Computed values

| Compound | Space group | Case | Method | Computed energy band gap [eV] | experiment |
|---|---|---|---|---|---|
| Ag2S (silver sulfide) | Cmcm | uniaxial strain ∥ [100]: +3% | GLLB-SC | 1.48 | unstrained Ag2S (monoclinic phase I (distorted anti-PbCl2 type), P21/c): band gap = 0.9 eV (synchrotron IR transmission) |
| alpha-bismuth triborate | C2 | uniaxial strain ∥ [001]: -1.6% | DFT (PBEsol) | 3.85 | unstrained BiB3O6 (C2): band gap = 4.55 eV (single crystal) |
| zinc blende boron phosphide | - | ε_biax = +2.25% in the (001) plane, all other strains zero | GW (G0W0@PBEsol) | 1.66 | unstrained BP (F-43m): band gap = 2.1 eV (indirect) |
| GaAl2N3 | Cmc21 | (001) in-plane biaxial strain of -1.6% | HSE06@PBE | 4.83 | GaAl2N3 (alloy, P63mc): band gap = 4.87 eV (film, optical transmittance and reflectance) |
| Si3P4 | P63/m | at 1.5 GPa | PBE0 | 1.31 | - |
| HfSiO4 (hafnium silicate) | P-6m2 | (10-10) in-plane biaxial strain of +1% | DFT (r2SCAN) | 5.28 | unstrained HfSiO4 (amorphous): band gap = 6.0 eV |
| KMgP | P4/nmm | - | GW (G0W0@LDA) | 2.61 | - |
| Al3NO3 | R-3m | uniaxial strain ∥ [0001]: -1% | HSE06@PBE | 5.80 | - |
| cubic SrTiO3 | Pm-3m | - | RPBE | 1.94 | band gap = 3.2 eV (bulk) |
| Ba2HfO4 | I4/mmm | - | HSE06@PBE | 4.97 | - |
| Zr2S3Se | - | sheet | hybrid DFT (HSE06) | 1.79 | - |
| PdCuAl2 | P-3m1 | - | AM05 | 0.00 | - |
| Mg3ZnO4 | P3m1 | - | DFT (LDA) | 1.95 | - |
| Na4TeO5 | P-1 | under 12 GPa | HSE06@PBE | 4.25 | - |
| PtNi | P4/nmm | in the RuNi lattice | DFT (PBE) | 0.00 | unstrained Pt0.5Ni0.5 (alloy, disordered fcc, Fm-3m): band gap = 0 eV (a metal, no gap) |
| tetragonal strontium hafnate | I4/mcm | - | HSE06@PBE | 5.84 | SrHfO3 (cubic perovskite, Pm-3m): band gap = 6.1 eV |
| SrAl2ZrO6 | P4/mmm | - | TPSS | 1.86 | - |
| Ba6In5N | R-3c | (11-20) in-plane biaxial strain of -2.4% | DFT (PBE) | 0.00 | - |
| rutile-type silica | - | - | BLYP | 4.56 | optical gap = 8.75 eV (single crystal, 290 K, optical absorption threshold) |
| ZrTi3O8 | P-4m2 | - | hybrid DFT (HSE06) | 3.50 | - |
| CuHgSBr | Pmma | - | PBE+D3(BJ) | 0.44 | - |
| MgHf2O5 | Cmcm | - | HSE06@PBE | 6.55 | - |
| Ga2PAs | C2 | in the In2PAs lattice | DFT (PBE) | 0.00 | unstrained Ga2PAs (alloy, F-43m): band gap = 2.0 eV (300 K) |
| In3GaAl2N6 | P3m1 | - | optB88-vdW | 0.40 | - |
| GeSiN2O | P21 | +2% uniaxial strain along [010] | GW (G0W0@PBEsol) | 5.65 | - |
| BaPbTi2O6 | Pmm2 | - | DFT (r2SCAN) | 2.40 | - |
| Ag2CuIn | P3m1 | (0001) in-plane biaxial strain of +1.5% | rev-vdW-DF2 | 0.00 | - |
| PbBiO2Cl | Cmcm | +2.25% shear strain between [010] and [001] | hybrid DFT (HSE06) | 3.10 | PbBiO2Cl (Cmcm): optical gap = 2.45 eV (at an unstated temperature, by diffuse reflectance, on a powder) |
| FeTeSe | Pmn21 | - | B3LYP | 1.79 | - |
| Nb3AsP2 | Cm | (010) in-plane biaxial strain of +2% | LAK | 0.00 | - |
| TiMoS2Se2 | P3m1 | uniaxial strain ∥ [1-100]: -1.5% | DFT (PBE) | 0.00 | - |
| NbSeTe | P63mc | - | r2SCAN+rVV10 | 0.00 | - |